DFT results

Q: What does vdW-DF2 give for HgBe3S3Se (space group R3m) (-2% uniaxial strain along [11-20])?
A: The volume is 18.7 Å³/atom.

Task: estimate the PET-OMAD-S (machine-learned potential) result for Ga3AlSc4 (space group #8).
Answer: volume 19.1 Å³/atom

Q: What does SG4 give for BaPt2Zn2 (space group I4/mmm) (at 3 GPa)?
A: The volume is 19.7 Å³/atom.

Task: estimate the r2SCAN+SOC result for WNbTi2N2 (space group #99).
Answer: volume 12.3 Å³/atom

Task: estimate the BLYP+D3(BJ) result for Cd3BeS4 (space group #215) (+1% biaxial strain in the (001) plane).
Answer: volume 21.9 Å³/atom

Q: What does PBEsol give for ScInN2 (space group Pmma)?
A: The volume is 13.8 Å³/atom.

Task: estimate the optB88-vdW result for CsLaSeTe (space group R3m).
Answer: volume 39.4 Å³/atom

Q: What does PBEsol give for Bi2CdCaK2 (space group #115)?
A: The volume is 35.3 Å³/atom.

Q: What does r2SCAN give for GaPtNb (space group #216) (+1% uniaxial strain along [001])?
A: The volume is 18.3 Å³/atom.

Q: What does MACE-MPA-0 (machine-learned potential) give for Zn2Li2RbCsO4 (space group #21)?
A: The volume is 15.4 Å³/atom.

Q: What does r2SCAN give for NiPtFe (space group #107) (+2.4% biaxial strain in the (110) plane)?
A: The volume is 13.0 Å³/atom.

Q: What does r2SCAN give for In3NAsSb (space group #156) (-1% uniaxial strain along [1-100])?
A: The volume is 25.7 Å³/atom.

Q: What does SevenNet-l3i5+D3(BJ) (machine-learned potential) give for YLa3O4F4 (space group #107)?
A: The volume is 15.4 Å³/atom.

Task: estimate the r2SCAN result for Ga5N4Sb (space group #8).
Answer: volume 13.9 Å³/atom

Q: What does PBEsol give for Ge4SSeTe2 (space group #166) (at 1.5 GPa)?
A: The volume is 22.3 Å³/atom.

Q: What does r2SCAN give for SnMn2 (space group #139) (remark: doubtful)?
A: The volume is 17.1 Å³/atom.
Experiment gives SnMn2 (P63/mmc) a volume of 15.48 Å³/atom (diffraction).

Q: What does HSE06 give for In4N2PAs (space group I-42m)?
A: The volume is 20.6 Å³/atom.

Q: What does HSE06 give for Pt2Ir (space group #71)?
A: The volume is 14.7 Å³/atom.

Q: What does r2SCAN+D3(BJ) give for V3Ti2C4 (space group #12) (at 8 GPa)?
A: The volume is 9.8 Å³/atom.

Q: What does r2SCAN give for ZnYPO (space group #129)?
A: The volume is 16.3 Å³/atom.

Q: What does GFN1-xTB (tight binding) give for Al4InP3As2 (space group #44)?
A: The volume is 22.3 Å³/atom.

Task: estimate the r2SCAN result for Hg2Cd2S3Se (space group #25).
Answer: volume 26.5 Å³/atom

Q: What does PBEsol give for Zn2BeCaS4 (space group #156)?
A: The volume is 20.2 Å³/atom.

Q: What does rigid-ion Morse (force field) give for cubic calcium tin oxide?
A: The volume is 12.9 Å³/atom.
In experiments on CaSnO3 (Pm-3m), the volume is 10.97 Å³/atom (diffraction).